{"formula": "monoclinic Sr5CaO6", "sg": "C2/m", "xc": "r2SCAN meta-GGA", "average volume per atom [Å3/atom]": 17}
{"formula": "orthorhombic Cu2HgSe2S", "sg": "Cmc21", "xc": "r2SCAN meta-GGA", "average volume per atom [Å3/atom]": 22}
{"formula": "rhombohedral HfTi2N2", "sg": "R-3m", "xc": "r2SCAN meta-GGA", "average volume per atom [Å3/atom]": 12}
{"formula": "Y3NiAlSe7", "sg": "P63", "xc": "r2SCAN meta-GGA", "average volume per atom [Å3/atom]": 23}
{"formula": "Cd2ZnSe3", "sg": "Imm2", "xc": "r2SCAN+rVV10", "average volume per atom [Å3/atom]": 26}
{"formula": "CdP2", "sg": "Pna21", "observed": "volume 23.07 Å³/atom (diffraction)", "xc": "r2SCAN+rVV10", "average volume per atom [Å3/atom]": 23}
{"formula": "orthorhombic YCuSn2", "sg": "Cmcm", "xc": "r2SCAN meta-GGA", "average volume per atom [Å3/atom]": 23}
{"formula": "MoCrAl2B2", "sg": "Amm2", "xc": "r2SCAN meta-GGA", "average volume per atom [Å3/atom]": 11}
{"formula": "tetragonal Pd15Cu4Cd", "sg": "P4/mmm", "xc": "r2SCAN meta-GGA", "average volume per atom [Å3/atom]": 14}
{"formula": "L12 Mn3Ir", "sg": "Pm-3m", "xc": "r2SCAN meta-GGA", "average volume per atom [Å3/atom]": 14}
{"formula": "monoclinic TaWO5", "sg": "C2/c", "xc": "r2SCAN meta-GGA", "average volume per atom [Å3/atom]": 12}
{"formula": "rhombohedral Mg3Al2Se6", "sg": "R3", "xc": "r2SCAN meta-GGA", "average volume per atom [Å3/atom]": 27}
{"formula": "Be2C", "sg": "Fm-3m", "observed": "volume 6.77 Å³/atom (diffraction)", "xc": "r2SCAN meta-GGA", "average volume per atom [Å3/atom]": 7}
{"formula": "orthorhombic Ca2AlCrO5", "sg": "Ima2", "xc": "r2SCAN meta-GGA", "average volume per atom [Å3/atom]": 12}
{"formula": "KCo2Se3", "sg": "Cmcm", "xc": "r2SCAN meta-GGA", "average volume per atom [Å3/atom]": 25}
{"formula": "Y2CuGe4", "sg": "P-1", "xc": "r2SCAN meta-GGA", "average volume per atom [Å3/atom]": 20}
{"formula": "orthorhombic Ca2AuSi2", "sg": "Immm", "xc": "r2SCAN meta-GGA", "average volume per atom [Å3/atom]": 21}
{"formula": "orthorhombic PbUO2(SeO3)2", "sg": "Pmc21", "observed": "volume 16.25 Å³/atom (293 K, diffraction)", "xc": "r2SCANh", "average volume per atom [Å3/atom]": 17}
{"formula": "orthorhombic Y3RhGe2", "sg": "Pnma", "xc": "r2SCAN meta-GGA", "average volume per atom [Å3/atom]": 23}
{"formula": "triclinic CuV3O8", "sg": "P-1", "xc": "r2SCAN+U", "average volume per atom [Å3/atom]": 12}
{"formula": "orthorhombic HfCuSi", "sg": "Pnma", "xc": "r2SCAN meta-GGA", "average volume per atom [Å3/atom]": 15}
{"formula": "trigonal CaSb4Te7", "sg": "P-3m1", "xc": "r2SCAN meta-GGA", "average volume per atom [Å3/atom]": 34}
{"formula": "monoclinic HfB2O5", "sg": "P21/c", "xc": "r2SCAN meta-GGA", "average volume per atom [Å3/atom]": 8}
{"formula": "monoclinic HgCdO2", "sg": "C2/m", "observed": "volume 15.04 Å³/atom (diffraction)", "xc": "r2SCAN+rVV10", "average volume per atom [Å3/atom]": 15}